Simulation summary

* Ca2PdPtH8 (C2/m): RPA@r2SCAN formation enthalpy -0.4 eV per atom
* Ca₃Al₄Ga₂ (P6̄2m): MACE-MPA-0 (machine-learned potential) mean atomic volume 22 Å³ per atom
* carbon dioxide (C2), -2% biaxial strain in the (001) plane: DFT-HSE06 calculated Eg 10.2 eV
* BaNi₂P₂ (I4/mmm): DFT-r2SCAN calculated Eg 0.0 eV [measured: band gap 0 eV (a metal, no gap)]
* K2Li2SeTe (P4mm): DFT-r2SCAN (remark: doubtful) hole effective mass (harmonic mean over directions) 0.783 m_e
* Pt₂AuZn₃ (P4/mmm), at 3 GPa: DFT-r2SCAN mean atomic volume 14 Å³ per atom
* Ag2SnGeCl6 (R3): DFT-r2SCAN CBM effective mass 1.18 m_e
* InAl4Sb4P (Cm): DFT-HSE06 polycrystalline longitudinal sound velocity 4.851 km/s, polycrystalline transverse sound velocity 2.759 km/s, Debye temperature from elastic constants 299.8 K
* ordered Sn₀.₆Ge₀.₄ (Imm2), at 1 GPa: DFT-PBEsol (remark: without LO-TO splitting) ω_max(Γ) 231 cm^-1
* SrIr₂As₂ (I4/mmm): DFT-HSE06 formation enthalpy -0.7 eV per atom
* Sc8Se7S5 (C2): rev-vdW-DF2 (remark: doubtful: it includes the strain energy of another functional's geometry) ΔH_mix relative to Sc₂S₃ (Fddd) and Sc₂Se₃ (Fddd) 6.991 meV per atom
* AgCuGa₂ (I4/mmm): DFT-PBEsol C44 -12.10 GPa, direction-averaged Drude plasma frequency 9.308 eV, ab-plane unscreened plasma frequency 9.597 eV, unscreened plasma frequency along c 8.704 eV, orientation-averaged ρλ product 7.139 10⁻¹⁶ Ω m², product of resistivity and electron mean free path in the ab plane 6.705 10⁻¹⁶ Ω m²